DFT results

crystal	space group	case	functional	remark	result	lab value
NaRh2OsO6	C2/m	-	r2SCAN meta-GGA	-	maximum on-site magnetic moment 1.32 μB; μ0M 0.26 T; energy change from FM to the most stable non-FM ordering 0.0 meV per magnetic atom	-
BaLuF5	P4/mmm	-	DD-r²SCANH with spin-orbit coupling	-	calculated bandgap 11.30 eV	-
K2NaAlH6	Fm-3m	-	DFT (PBE)	-	calculated minimum direct band gap 2.75 eV	-
pyroxene-type FeGeO3	-	-	r2SCAN meta-GGA	-	maximum on-site magnetic moment 3.47 μB; μ0M 0.00 T; energy change from FM to the most stable non-FM ordering -5 meV per magnetic atom	-
NaLiGeO3	Cm	-	r2SCAN meta-GGA	-	net magnetic moment μ 0.00 μB per atom	-
CaPtZn4Si2	P4/mmm	-	r2SCAN meta-GGA	-	net magnetic moment μ 0.00 μB per atom	-
TiTaO4	Cmmm	-	r²SCAN+U	-	volume per atom 11.5 Å3/atom	-
ZnMn3Fe2O8	Imm2	-	r²SCAN+U	-	net magnetic moment μ 0.36 μB per atom	-
Rb2W3Mo3S6	P-6	-	r²SCAN+rVV10	-	volume per atom 21.9 Å3/atom	-
ZrTi2S6	P2_1/m	-	HSE06 hybrid DFT	-	calculated bandgap 0.96 eV	-
Pd3Ag2HgTe2	Pmma	-	DFT (PBEsol)	-	PBEsol temperature derivative of pressure at constant volume and 300 K 5.34 MPa/K	-
Rb2CuAuF8	Fmmm	-	HSE06 hybrid DFT	-	calculated minimum direct band gap 3.43 eV	-
FeAu3Cl6	P-31m	-	r²SCAN+U+rVV10	-	mass density 6.54 g/cc; energy above the convex hull of competing phases 133 meV atom⁻¹	-
V2Pt	Cmcm	-	DFT (PBE)	-	net magnetic moment μ 0.00 μB per atom	-
AgScSe2	I4_1md	-	r²SCAN+rVV10	-	volume per atom 21.9 Å3/atom	-
BaZn(SeO3)2	P-1	-	DFT (PBE)	-	volume per atom 22.5 Å3/atom	-
MgMn3O4	P-4m2	-	DFT (PBE)	-	calculated minimum direct band gap 0.43 eV	-
HoN	Fm-3m	-	HSE06 hybrid DFT	4f levels left out	calculated bandgap 0.91 eV	HoN (Fm-3m): smallest direct gap 1.48 eV (film, optical spectroscopy)
Ta2Ru5B4	Pbam	-	r2SCAN meta-GGA	-	formation energy per atom -0.45 eV atom⁻¹	-
LaPtSb	P6_3mc	-	r²SCAN+rVV10	-	volume per atom 25.1 Å3/atom	-
KBaOs2O6	Fm-3m	-	r2SCAN meta-GGA	-	net magnetic moment μ 0.00 μB per atom	-
Y3Tl2	P4/mbm	-	r2SCAN meta-GGA	-	volume per atom 29.0 Å3/atom	-
cubic CsClO4	-	-	r2SCAN meta-GGA	-	volume per atom 20.5 Å3/atom	volume 21.01 Å³/atom (diffraction)
Ba2Mn3As4	Amm2	transition: Néel	r²SCAN fit to orders, Monte Carlo	-	Néel temperature from energy mapping 408 K	-